[DFT-PBEsol] zincblende SiGe, (110) facet, H-terminated 3.9 Å slab: distance between the film's outermost nuclei other than H = 1.922 Å, shortest distance between two atoms other than H = 2.385 Å
[PET-OMat-S (machine-learned potential)] Ir7Pt (space group Cmmm), neutral Ir vacancy (site 3 of 4), 32-atom cell, Ir-rich: formation energy = 1.6 eV
[DFT-PBE] TiVC2 (space group R-3m), (10-10) surface, 3.5 Å film: computed band gap = 0.0 eV
[HSE06@PBE] monoclinic Mo1 S4 W1 (space group C2/m), ultrathin sheet, 4-layer stack: ionization potential = 5.4 eV
[HSEsol] As2Te3 (space group C2/m), neutral Te vacancy (site 1 of 3), 30-atom cell (remark: doubtful: the step to a band edge, which was taken from another method's bands, may not hold here): computed widest gap near the Fermi level = 0.413 eV, computed gap between filled and empty levels = 0.294 eV [experiment: undoped As2Te3 (monoclinic, C2/m): band gap = 1.0 eV (0 K)]
[PET-MAD-S 1.6+D3(BJ) (machine-learned potential)] In3GaTeSe3 (space group P3m1): volume = 29 Å³ per atom
[DFT (LDA)] rhombohedral Ge3 Si1 (space group R3m), (11-20) facet, H-terminated 11.8 Å slab: ionization potential = 4.5 eV
[MACE-MPA-0+D3(BJ) (machine-learned potential)] monoclinic Hf1 O4 Ti1 (space group C2): formation energy = -3.5 eV per atom [experiment: Hf1 O4 Ti1 (orthorhombic alpha-PbO2 type, disordered, Pbcn): formation enthalpy = -2034 kJ/mol (powder, 298 K, oxide-melt solution calorimetry with tabulated oxide enthalpies)]